Calculated properties

At the DFT-PBEsol level, orthorhombic Sn₂Li₂O₅ (Ccc2) shows a density of 4.048 g/cm3, a mean nearest-neighbour distance of 1.936 Å, a unit cell dimension a of 6.246 Å, a unit-cell edge length b of 16.63 Å, a length of lattice vector c of 5.234 Å and a mean distance d_avg of the 4 nearest atoms from the Sn site of 1.963 Å. At the DFT-PBEsol level, orthorhombic Al₈AgNiIr₂ (C222) shows a density of 6.837 g/cm3, a mean nearest-neighbour distance of 2.536 Å, a unit cell dimension a of 5.192 Å, a unit-cell edge length b of 8.470 Å, a length of lattice vector c of 8.470 Å and a mean distance d_avg of the 10 nearest atoms from the Ag site of 2.647 Å. According to DFT-PBE, GeVCSn (Pmm2) has a density of 5.526 g/cm3, a mean nearest-neighbour distance of 2.140 Å, a unit cell dimension a of 3.323 Å, a unit-cell edge length b of 3.798 Å, a length of lattice vector c of 6.054 Å and a mean distance d_avg of the 2 nearest atoms from the V site of 1.919 Å. At the rev-vdW-DF2 level, hexagonal InBP₂ (P6̄m2) shows a density of 3.369 g/cm3, a mean nearest-neighbour distance of 2.243 Å, a unit cell dimension a of 3.885 Å, a length of lattice vector c of 7.072 Å and a mean distance d_avg of the 3 nearest atoms from the In site of 2.243 Å. Experimentally, GaCr3 (Pm-3n) has a = 4.652 Å (diffraction). At the DFT-PBEsol level, cubic GaCr₃ (Pm3̄n) shows a density of 8.042 g/cm3, a mean nearest-neighbour distance of 2.334 Å, a unit cell dimension a of 4.534 Å and a mean distance d_avg of the 14 nearest atoms from the Cr site of 2.635 Å. Experimentally, Nb2O5 (phase not stated) has a density of 4.55 g/cm³. At the DFT-r2SCAN level, Nb2O5 (Pbam) shows a density of 3.667 g/cm3, a mean nearest-neighbour distance of 1.847 Å, a unit cell dimension a of 5.490 Å, a unit-cell edge length b of 12.37 Å, a length of lattice vector c of 3.546 Å and a shortest interatomic distance involving Nb of 1.793 Å. In the lab, WSi2 (tetragonal, I4/mmm) shows a density of 9.87 g/cm³ (theoretical density). According to DFT-PBE, cubic tungsten disilicide (WSi₂) (Fm3̄m) has a density of 7.781 g/cm3, a mean nearest-neighbour distance of 2.553 Å, a unit cell dimension a of 5.895 Å and a shortest interatomic distance involving W of 2.553 Å. At the DFT-PBEsol level, rhombohedral In₃TiO₆ (R3) shows a density of 6.645 g/cm3, a mean nearest-neighbour distance of 2.052 Å, a unit cell dimension a of 5.448 Å, a length of lattice vector c of 14.24 Å and a mean distance d_avg of the 6 nearest atoms from the Ti site of 2.024 Å.